According to r²SCAN, Pu6ZrO12 (space group R-3) has a compression modulus of 161 GPa. At the r2SCAN+rVV10 level, In₄BiAs₃ (space group P4̄3m) shows a compression modulus of 53 GPa. According to r²SCAN, Y₂Pt₇Al₁₂ (space group P6̄) has a compression modulus of 141 GPa. According to r²SCAN, Hf₃Ge₂ (space group P4/mbm) has a compression modulus of 143 GPa. At the r²SCAN level, Hf₇N₈ (space group Fm3̄m) shows a compression modulus of 251 GPa. According to r²SCAN, Cu₅O₂(PO₄)₂ (space group P1̄) has a compression modulus of 76 GPa. When SrO (Fm-3m) is measured, the bulk modulus is 89 GPa. According to r2SCAN+rVV10, rock-salt SrO (space group Fm-3m) has a compression modulus of 97 GPa. At the r²SCAN level, ThNi2Zn3 (space group P6/mmm) shows a compression modulus of 127 GPa. In the lab, BaSi2 (Pnma) shows a bulk modulus of 27.9 GPa. At the r2SCAN+rVV10 level, orthorhombic BaSi2 (space group Pnma) shows a compression modulus of 36 GPa. At the r2SCAN+rVV10 level, Rb₂PrCl₅ (space group Pnma) shows a compression modulus of 22 GPa. According to r²SCAN, Gd₂Te₃ (space group P4̄m2) has a compression modulus of 55 GPa. According to r²SCAN, V₂₀GaSi₄C₇ (space group Cmm2) has a compression modulus of 242 GPa.